Formula, Space group, System, Theory, Remark, Result, measured
potassium cadmium antimonide KCdSb, "P6₃/mmc, No. 194", -, PBEsol, -, V/N 33.3 Å³/atom, -
Au₂S₃SnTeZn, "Cm, No. 8", -, PET-MAD-S 1.6 (machine-learned potential), -, lowest zone-center optical phonon frequency (negative if imaginary) 32.83 cm-1, -
intermetallic TaPd₂, "Immm, No. 71", -, r²SCAN, -, unit-cell parameter a 2.876 Å; cell parameter along the b axis 3.839 Å; lattice parameter c 8.443 Å; ρ 14.03 g/cm³; mean nearest-neighbour distance 2.774 Å; shortest center-to-vertex distance in the Ta coordination polyhedron 2.774 Å, "a = 2.896, b = 3.79, c = 8.397 Å (diffraction, on the paper's own axes)"
strontium cadmium silicide SrCdSi, "P6₃/mmc, No. 194", -, SCAN, -, mean density of states in a window of roughly ±0.2 eV centred on EF 0.186 states/eV per atom, -
Zn4SSe2Te, I-42m, -2% uniaxial strain along [001], PBEsol, without LO-TO splitting, highest optical phonon frequency at Γ 299 cm-1, -
Mg₄PbSeTe₄, "I4/mmm, No. 139", at 4 GPa, r²SCAN, -, lowest zone-center optical phonon frequency (negative if imaginary) 34.41 cm-1, -
Cu₂S₂SiTe₂Zn, "C2, No. 5", "+1.5% (001) biaxial strain, out-of-plane dimension fixed", HSE06, without LO-TO splitting, highest optical phonon frequency at Γ 463 cm-1, -
Y4CNO2, I4/mmm, on the lattice of Sc4CNO2, PBEsol, -, intrinsic resistivity at 300 K 12.8 μΩ·cm, -
BAl2P2Sb, P3m1, -, PET-MAD-S 1.6 (machine-learned potential), -, formation energy from the elements -0.36 eV/atom, -
potassium manganese hydride K₂MnH₅, "P4/mmm, No. 123", -, HSE06, not the ground state; doubtful, theoretical band-gap energy 1.28 eV, -
TiCu2Al, Fm-3m, -3% uniaxial strain along [110], PET-OMat-S (machine-learned potential), without LO-TO splitting, highest optical phonon frequency at Γ 306 cm-1, -
intermetallic Co₁₀TiAl, "Imm2, No. 44", -, PET-OMat-S (machine-learned potential), -, V/N 11.3 Å³/atom, -
LaAg4In2, I4/mmm, -, PET-MAD-S 1.6 (machine-learned potential), -, compression modulus 70 GPa, -
tantalum(IV) sulfide, "R3̄m, No. 166", -, rVV10, without LO-TO splitting, highest optical phonon frequency at Γ 361 cm-1, "TaS2 (2H, P63/mmc): highest zone-centre phonon = 404 cm⁻¹ (single crystal, 300 K, Raman spectroscopy)"
SrH2GeO2BrCl, Cm, -, PBEsol, -, effective mass of electrons 0.73 m0, -
lanthanum ruthenium rhodium boride LaRu₂RhB₂, "Cmmm, No. 65", -, PBEsol, -, intrinsic resistivity at 300 K 28.8 μΩ·cm, -
C₅NV₃Zr₃, "P4/mmm, No. 123", -, HSE12, doubtful, V/N 11.1 Å³/atom, -
intermetallic Y₂ZnAl, "P4/mmm, No. 123", -, HSE06, -, formation energy from the elements -0.47 eV/atom, -
intermetallic Au₃Pd, "P6₃/mmc, No. 194", fixed Au₃Cu cell, PBEsol, -, intrinsic resistivity at 300 K 2.3 μΩ·cm, -
Ga₂S₂Se₂Zn, "C2, No. 5", -, r2SCAN+D4, -, hole eff. mass (directional harmonic avg.) 0.430 m0; excess enthalpy over a mechanical mixture of I4̄2m ZnGa₂Se₄ and I4̄2m ZnGa₂S₄ 4.191 meV/atom, -
intermetallic Ca₅Pd, "P6̄2m, No. 189", -, revTPSS, -, V/N 32.8 Å³/atom, -
Hf₂SSe₅Ti, "Cm, No. 8", at 6 GPa, r2SCAN+D3(BJ), -, V/N 21.0 Å³/atom, -
Li2InGaTe4, I-4, at 8 GPa, PBEsol, -, theoretical band-gap energy 1.52 eV, -
WMnMoAl, F-43m, on the lattice of WMnFeAl, AM05+SOC, -, mean density of states in a window of roughly ±0.2 eV centred on EF 0.979 states/eV per atom; max. atomic spin moment ms 0.001 Bohr magnetons, -
TaNb4, R-3m, on the lattice of TaMo4, r2SCAN+rVV10, -, theoretical band-gap energy 0.00 eV, -
indium gallium aluminum phosphide InGa₂Al₃P₆, "P4̄m2, No. 115", -, GFN1-xTB (tight binding), -, V/N 22.4 Å³/atom, -
Al₂Ga₃N₃Sb₂, "R3m, No. 160", -, r2SCAN+rVV10+SOC, -, formation energy from the elements -0.42 eV/atom, -
MoCu2Ni, P4/mmm, -, LDA, -, V/N 12.0 Å³/atom, -
GeLi₂Se₃, "Imm2, No. 44", -, LDA, without LO-TO splitting, highest optical phonon frequency at Γ 398 cm-1, -
Pb7S2SeTe4, R3m, -, PBEsol, -, C13 38.69 GPa; C33 69.72 GPa; C44 46.63 GPa; Poisson's ratio (Voigt–Reuss–Hill average) 0.260; longitudinal sound velocity vl (polycrystalline) 3.262 km s⁻¹; polycrystalline shear wave velocity 1.858 km s⁻¹, -
zinc mercury sulfide Zn₃HgS₄, "P4̄3m, No. 215", -, ωB97X, doubtful: it includes the strain energy of another functional's geometry, excess enthalpy over a mechanical mixture of F4̄3m ZnS and F4̄3m HgS 16.95 meV/atom, -
lanthanum lithium oxide LaLiO₂, "P6₃/mmc, No. 194", -, HSE06, -, theoretical smallest direct gap 4.767 eV, -